{"formula": "CsBe2BO3F2", "sg": "R32", "xc": "GLLB-SC", "theoretical band gap [eV]": 10.87, "experiment": "optical gap 8.23 eV (UV absorption edge)"}
{"formula": "CaZnO2", "sg": "R3m", "xc": "DFT-r2SCAN", "formation energy [eV per atom]": -2.21}
{"formula": "ReTaS₄", "sg": "P-3m1, no. 164", "case": "external pressure of 6 GPa", "xc": "rev-vdW-DF2", "lattice constant a [Å]": 3.210, "lattice constant c [Å]": 22.70, "density [g/cm³]": 8.124, "mean distance to the nearest neighbour [Å]": 2.417}
{"formula": "Mn₃MgLi₂O₈", "sg": "R-3m, no. 166", "xc": "DFT (LDA)", "largest spin moment on one atom [μB]": 2.725, "experiment": "Mn3MgLi2O8 (cation-ordered cubic spinel, P4332): ordered moment 3 μB (powder, for Mn, 1.8 K, SQUID magnetisation isotherm up to 7 T)"}
{"formula": "Zr₂LuYO₇", "sg": "Imma, no. 74", "xc": "DFT-PBEsol", "volume [Å³ per atom]": 12.7}
{"formula": "Mg₄CaSrSb₄", "sg": "P2/m, no. 10", "xc": "DFT-PBEsol", "hole mass (harmonic mean over directions) [m_e]": 0.208, "shear modulus (Hill average) [GPa]": 27.23, "Young's modulus (Hill average) [GPa]": 67.06, "Poisson's ratio (Hill average)": 0.231, "longitudinal speed of sound in a polycrystal [km/s]": 4.348}
{"formula": "GaAlSb2", "sg": "P-4m2", "xc": "HSE06@PBE", "theoretical smallest direct gap [eV]": 0.928}
{"formula": "GaInPAs", "sg": "P-4m2, no. 115", "case": "under biaxial strain of +1.5% in the (001) plane, other dimensions fixed", "xc": "DFT (LDA)", "lowest optical phonon at the zone centre (negative if imaginary) [cm⁻¹]": 51.10}
{"formula": "CdZnMg₄O₆", "sg": "Pm, no. 6", "case": "under biaxial strain of +1% in the (001) plane, other dimensions fixed", "xc": "PBE+D3(BJ)", "theoretical smallest direct gap [eV]": 2.409}
{"formula": "In₃BaNaP₄", "sg": "P-43m, no. 215", "xc": "DFT-PBE", "bulk modulus [GPa]": 41}
{"formula": "CrLi₂F₆", "sg": "P4₂/mnm, no. 136", "xc": "DFT-PBEsol", "volume [Å³ per atom]": 10.2, "experiment": "CrLi2F6 (P21/c): volume 10.38 Å³/atom (diffraction)"}
{"formula": "HfPbO₂S", "sg": "P4/mmm, no. 123", "case": "external pressure of 9 GPa", "xc": "DFT-PBE", "lattice constant a [Å]": 4.061, "lattice constant c [Å]": 5.012, "density [g/cm³]": 9.037, "mean distance to the nearest neighbour [Å]": 2.294, "shortest distance from Hf to its first shell of neighbours [Å]": 2.030, "longest distance from Hf to its first shell of neighbours [Å]": 2.030}
{"formula": "β′-AgZn", "sg": "Pm-3m", "xc": "DFT-PBEsol", "density of states within about 0.2 eV of the Fermi level [states/eV per atom]": 0.242, "mean Fermi velocity [10⁵ m/s]": 14.13, "shear modulus (Hill average) [GPa]": 26.10, "Young's modulus (Hill average) [GPa]": 72.76, "energy relative to the P4/mmm structure [meV/atom]": 1.00, "Poisson's ratio (Hill average)": 0.394}
{"formula": "rock-salt TiN", "sg": "Fm-3m", "case": "-3.6% uniaxial strain along [111], other dimensions held", "xc": "SevenNet-0 (machine-learned potential)", "lowest optical phonon at the zone centre (negative if imaginary) [cm⁻¹]": 514.3}
{"formula": "rutile-type ZrO2", "sg": "P42/mnm", "case": "+1.2% biaxial strain in the (100) plane", "xc": "DFT-PBE", "energy relative to the unstrained cell [meV/atom]": 3.130, "mean in-plane stress, positive in tension [GPa]": 3.340}
{"formula": "barium monogermanide", "sg": "Cmcm, no. 63", "xc": "DFT-PBEsol", "density of states within about 0.2 eV of the Fermi level [states/eV per atom]": 0.354}